hcp Pb [P6₃/mmc, No. 194], initial symmetry C2/m / MEAM (force field) / structural energy difference ΔE relative to the fcc phase 2.83 meV/atom
In4TeSeS2 [R3m] / rVV10 / compression modulus 29 GPa
CsRbCdSnCl₆ [R3, No. 146] / vdW-DF3-opt2 / mean atomic volume 30.5 Å^3/atom
Al2P2SeS5 [Cm] / HSE06+D3(BJ) / mean atomic volume 21.7 Å^3/atom
BaCa₂As₂ [P3̄m1, No. 164] / WC / theoretical bandgap 1.31 eV
ScIn₂AlN₄ [Amm2, No. 38], under 10 GPa / HSE06 / theoretical direct band gap 2.627 eV
Ba5Sb2OS [P4/mmm] / MACE-MPA-0 (machine-learned potential) / mean atomic volume 37.4 Å^3/atom
Cd₂Zn₂S₃Se [Cmm2, No. 35], +3.6% uniaxial deformation along [010], cell otherwise fixed / HSE06 / theoretical direct band gap 2.077 eV
BaSrInRh₃O₈ [R3m, No. 160] / HSE06 / theoretical bandgap 3.07 eV
SnS₂ [Fd3̄m, No. 227] / LDA (remark: without LO-TO splitting) / highest phonon wavenumber at q = 0 (without LO–TO splitting) 319 cm-1 [experiment: SnS2 (P-3m1): highest zone-centre phonon = 339 cm⁻¹ (single crystal, room-temperature far-infrared reflectivity)]
Mg₂Ni₄AsP₃ [Amm2, No. 38], under +3.6% shear between [100] and [001] / rev-vdW-DF2 / density of states within about 0.2 eV of the Fermi energy 0.437 states/eV per atom
Pd5Cu [P4/mmm] / PBEsol / density of states within about 0.2 eV of the Fermi energy 1.778 states/eV per atom